Crystal  Symmetry  System  Method  Result  lab value
marcasite-type RuSb2  -  -  HSE  volume 21.0 Å³ per atom  volume = 21.05 Å³/atom (diffraction)
KF  Fm-3m  -  r2SCAN0  elastic constant C33 79.5 GPa; elastic constant C44 12.8 GPa; elastic constant C66 12.8 GPa  C44 = 12.52 GPa (single crystal, 300 K)
Na2O11Ta4  R-3c  -  vdW-DF-cx  formation energy -2.84 eV per atom  -
ThSi2-type BaGe2  -  -  DFT-LDA  formation energy -0.58 eV per atom  -
B3Cd4O10Y  Cm  on the r2SCAN structure  G₀W₀@r2SCAN, plus r2SCAN's shift by spin-orbit coupling  calculated band gap 4.35 eV  -
ferroelectric LiTaO3  R3c  -  LAK  formation energy -3.02 eV per atom  formation enthalpy = -1416 kJ/mol (rhombohedral, powder, 298 K, oxide melt solution calorimetry with thermochemical cycle)
Eu3S4  I-43d  -  GGA-PBE  volume 22.5 Å³ per atom  volume = 20.52 Å³/atom (diffraction)
Tl2CdSnSe4  I-42m  -  RPBE  lattice constant a 8.543 Å; lattice constant c 7.137 Å  a = 8.049, c = 6.857 Å (polycrystal, powder X-ray diffraction)